Benchmark for B17H17S2 (P-1)

Volume
- expt.: 9.84 Å³/atom (150 K, diffraction)
- calculated, r2SCAN+rVV10: 9.48 Å³/atom